| formula | space group | case | method | remark | result | experiment |
|---|---|---|---|---|---|---|
| BaBe$_2$N$_2$ | No. 140 | - | DFT-r2SCAN | - | volume 13 Å³ per atom | - |
| Mg3CdGa8Sn4N16 | I-4m2 | - | r2SCANh | - | volume 13 Å³ per atom | - |
| Al$_6$HfLi | No. 225 | (110)-oriented surface | DFT-r2SCAN | - | vacuum work function 3.9 eV | - |
| Co$_3$MnScZr | No. 160 | (01$\bar{1}$5)-oriented surface | DFT-r2SCAN | - | surface energy σ 2.1 J/m^2 | - |
| CrN$_{24}$Si$_{17}$ | No. 6 | - | DFT-r2SCAN | the magnetic order is undecided | magnetic moment 0.0 μB/atom | - |
| Heusler CrRu$_2$Sn | - | (110)-oriented surface | RPBE | - | E$_{ads}$(H) from RPBE -0.545 eV | - |
| AlNaO$_8$W$_2$ | No. 15 | - | r2SCAN+U | - | calculated energy gap 5.1 eV | - |
| C$_6$N$_4$O | No. 14 | - | r2SCAN+rVV10 | - | volume 14 Å³ per atom | volume = 14.86 Å³/atom (100 K, diffraction) |
| CGa$_2$Zr$_6$ | No. 14 | isolated Ca solute atom | DFT-r2SCAN | - | dilute heat of solution of Ca 1.31 eV; heat of solution of calcium at its solubility limit 1.31 eV; volume change per Ca solute atom 7.8 Å^3 | - |
| BeTa$_2$ | No. 140 | - | r2SCAN+rVV10 | - | theoretical density 14.02 g/cc; formation energy ΔE$_{cp}$ relative to the most competing phases -17 meV atom⁻¹; cohesive energy (E$_{coh}$) 7.04 eV per atom; DOS at the Fermi level 0.58 per eV per atom | - |
| As$_4$HgMgSi$_2$ | No. 82 | - | r2SCANh | - | calculated energy gap 1.6 eV | - |
| AlCa$_3$Pd$_3$ | No. 63 | - | DFT-r2SCAN | - | volume 22 Å³ per atom | - |
| BCa$_3$N$_3$ | No. 123 | - | DFT-HSE06 | - | formation energy per atom -1.1 eV per atom | - |
| Ti3PdZn2 | P4mm | - | r2SCAN+rVV10 | - | theoretical density 6.90 g/cc; formation energy ΔE$_{cp}$ relative to the most competing phases 23 meV atom⁻¹; cohesive energy (E$_{coh}$) 4.11 eV per atom; DOS at the Fermi level 0.51 per eV per atom | - |
| GaNO$_2$Zn$_2$ | No. 186 | gap: HSE06, wavelength: 589, thickness: 500 | DFT-r2SCAN | - | calculated E$_P$ at the smallest direct gap 3.73 eV | - |
| Cs3In2Br7 | I4/mmm | - | DFT-r2SCAN | - | theoretical density 4.17 g/cc; formation energy ΔE$_{cp}$ relative to the most competing phases 36 meV atom⁻¹; cohesive energy (E$_{coh}$) 2.85 eV per atom; DOS at the Fermi level 0.18 per eV per atom | - |